First-principles data

Si<sub>16</sub>C<sub>17</sub> in P31m, trigonal by DFT (r2SCAN) (remark: without LO-TO splitting) → highest Γ-point phonon frequency 976 cm⁻¹
HfNbC<sub>2</sub> in R-3m, rhombohedral by DFT (r2SCAN) → crystallographic density D<sub>x</sub> 10.38 g cm⁻³, energy above the convex hull of competing phases -5 meV/atom, cohesive energy (E<sub>coh</sub>) 7.90 eV/atom, Fermi-level density of states 0.31 per eV per atom
Ag<sub>4</sub>Sn in I4/m, tetragonal by r2SCAN+rVV10 → spin polarization of the current (negative for minority spin) 0.00 %, rms group velocity of electrons at the Fermi energy 10.77 10⁵ m/s, smallest principal plasma frequency 6.68 eV, resistivity scaling figure of merit ρ<sub>0</sub> × λ 12.5 10⁻¹⁶ Ω m², resistivity times electron mean free path along the axis where the product is smallest 12.5 10⁻¹⁶ Ω m², ρλ along the worst axis 12.6 10⁻¹⁶ Ω m²
Ti2NbTe6 in P-31m, (0001) surface by r2SCAN+rVV10 → surface energy 0.20 J m-2
LaMoO<sub>3</sub> in R-3, rhombohedral by r2SCAN+DMFT at 600 K with no U on the anions, paramagnetic, at long wavelengths → zero-frequency electronic refractive index n(0) within DMFT 2.37
C14 Laves phase DyMg<sub>2</sub> in P6<sub>3</sub>/mmc, hexagonal by DFT (r2SCAN) → volume per atom 25.8 Å³/atom; vs expt.: volume = 25.53 Å³/atom (diffraction)
ReTeSe in F-43m, cubic by r2SCAN+rVV10 → enthalpy of formation -0.31 eV/atom
Pt<sub>2</sub>SeS in P-4m2, tetragonal by hybrid DFT (HSE06) → net magnetic moment μ 0.00 μB/atom
LiY<sub>2</sub>Au<sub>6</sub>(001) slab in I4/mmm, tetragonal by DFT (r2SCAN) → surface energy 0.87 J m-2
Zn<sub>3</sub>GaAl<sub>4</sub> in R3m, rhombohedral by G₀W₀@r2SCAN → G0W0 electron lifetime at 2 eV 14.0 fs, mean free path for inelastic scattering of 2 eV electrons at the G0W0 level 17.3 nm, mean free path for inelastic scattering of 5 eV electrons at the G0W0 level 4.4 nm, τ<sub>h</sub> at 2 eV (G₀W₀) 13.2 fs, G0W0 hole inelastic mean free path at 2 eV 15.5 nm
Sc3Hf3Os4Ir2 in P-3m1 by DFT (r2SCAN) → crystallographic density D<sub>x</sub> 14.99 g cm⁻³, energy above the convex hull of competing phases 21 meV/atom, cohesive energy (E<sub>coh</sub>) 7.33 eV/atom, Fermi-level density of states 0.17 per eV per atom
NaCr(SeO<sub>3</sub>)<sub>2</sub> in P3, trigonal by r2SCAN+U → enthalpy of formation -1.48 eV/atom
Li3La2BiTe2O12 in I4122 by DFT (r2SCAN) → volume per atom 12.8 Å³/atom
InGeTe2 in P21/c by r2SCAN+rVV10 → bulk modulus B 15 GPa
VFeSi<sub>4</sub> in P6<sub>2</sub>22, hexagonal by DFT (r2SCAN) → crystallographic density D<sub>x</sub> 5.07 g cm⁻³, energy above the convex hull of competing phases 168 meV/atom, cohesive energy (E<sub>coh</sub>) 4.87 eV/atom, Fermi-level density of states 0.33 per eV per atom
Cs<sub>2</sub>InBi in I4<sub>1</sub>cd, tetragonal by hybrid DFT (HSE06) → computed E<sub>gap</sub> 0.84 eV
3R-copper indium oxide, temperature: 300, grain: 50 by Boltzmann equation in PET-MAD, on a structure that the potential relaxed and DFT didn't → direction-averaged κ<sub>L</sub> for 50 nm grains at room temperature from the phonon BTE with an MLIP 8.29 W/m·K
NH<sub>4</sub>GaSiO<sub>4</sub> in Pna2<sub>1</sub>, orthorhombic by r2SCAN, without spin-orbit coupling, over all directions → effective mass of electrons 0.46 m_0
rhombohedral LAO by hybrid DFT (HSE06) → volume per atom 10.8 Å³/atom; vs expt.: volume = 10.85 Å³/atom (diffraction)
Si<sub>7</sub>As<sub>5</sub> in P2/m, monoclinic by DFT (r2SCAN) → crystallographic density D<sub>x</sub> 3.17 g cm⁻³, energy above the convex hull of competing phases 24 meV/atom, cohesive energy (E<sub>coh</sub>) 4.00 eV/atom
Pd<sub>5</sub>Cd<sub>5</sub>Sb in I4mm, tetragonal by r2SCAN+rVV10 → crystallographic density D<sub>x</sub> 10.33 g cm⁻³, energy above the convex hull of competing phases 50 meV/atom, cohesive energy (E<sub>coh</sub>) 3.27 eV/atom, Fermi-level density of states 0.32 per eV per atom
SrCu9Zn4 in I4/mcm by DFT (r2SCAN) → bulk modulus B 108 GPa
ZnSn(BO3)2 in R-3 by hybrid DFT (HSE06) → volume per atom 9.7 Å³/atom
Zn3Sb2Se6 in I-43m, temperature: 300 by derived from AMSET without the carriers' screening of phonons (r2SCAN's bands fitted to HSE06's, with spin-orbit coupling), and from the phonons' Boltzmann equation (r2SCAN) → peak n-type ZT at 900 K with the lattice thermal conductivity scaled from 300 K 0.42
Cu3TiTa3O11 in P6322 by r2SCAN+U → crystallographic density D<sub>x</sub> 7.69 g cm⁻³, energy above the convex hull of competing phases 27 meV/atom
TiGe<sub>2</sub>O<sub>6</sub> in P4<sub>2</sub>/mnm, tetragonal, temperature: 300, grain: 20 by DFT (r2SCAN) → r2SCAN Boltzmann-transport lattice thermal conductivity κ<sub>l</sub> along the best-conducting direction at room temperature 20.36 W/m·K, isotope-pure κ<sub>ph</sub> at room temperature, averaged over directions (BTE, r2SCAN) 17.77 W/m·K, 4ph scattering rate Γ<sub>4ph</sub> normalised by the total rate for heat-carrying modes at room temperature (BTE with r2SCAN force constants) 4.1 %, phonon mean free path at which the normalized cumulative κ<sub>L</sub> reaches 0.5 (BTE with r2SCAN, T = 300 K) 47.8 nm, κ<sub>ph</sub>,a (300 K, r2SCAN BTE) 15.86 W/m·K, BTE-calculated b-direction phonon thermal conductivity κ<sub>ph</sub> at room temperature in r2SCAN 15.86 W/m·K
CsCdIBr<sub>2</sub> in P4/mmm, tetragonal by DFT (r2SCAN) → enthalpy of formation -1.35 eV/atom
V<sub>3</sub>BN in P-3m1, trigonal by DFT (r2SCAN) → enthalpy of formation -0.83 eV/atom
Zr2CN in R-3m by DFT (r2SCAN) → volume per atom 12.6 Å³/atom
InAsTe3 in C2/m by r2SCAN+rVV10 → shear modulus of elasticity 13 GPa, elastic modulus 34 GPa
BeGa<sub>2</sub>GeN<sub>4</sub> in I-42m, tetragonal by r2SCAN+rVV10 → enthalpy of formation -0.74 eV/atom
Mg<sub>2</sub>MnNb<sub>2</sub>O<sub>8</sub> in C2/c, monoclinic by r2SCAN+U → shear modulus of elasticity 64 GPa, elastic modulus 166 GPa